- TiRhAs in Pnma, No. 62: DFT (r2SCAN) lattice constant a 6.363 Å, cell length b 3.812 Å, lattice parameter c 7.391 Å [observed: a = 6.334, b = 3.816, c = 7.388 Å (diffraction, on the paper's own axes)]
- GeSi<sub>6</sub>C in Pmm2, No. 25: DFT (r2SCAN) lattice constant a 3.669 Å, cell length b 3.671 Å, lattice parameter c 10.47 Å